Benchmark for OsOF5 (Pna21)

Volume. Calculations give 13.01 Å³/atom with r2SCAN+rVV10. Experiment gives 13.79 Å³/atom (133 K, diffraction).